crystal & symmetry & system & method & electron effective mass [electron masses] & experiment \\
\hline
bismuthinite (bismuth sulfide) & - & +3% biaxial strain in the (100) plane & r²SCAN+rVV10 & 0.45 & Bi2S3 (Pnma): electron mass = 0.76 m_e (polycrystal, 3.4e+19 carriers per cm³, 295 K) \\
AuCs$_5$O$_2$Te & No. 123 & -1.5% uniaxial strain along [001] & SCAN+rVV10 & 0.97 & - \\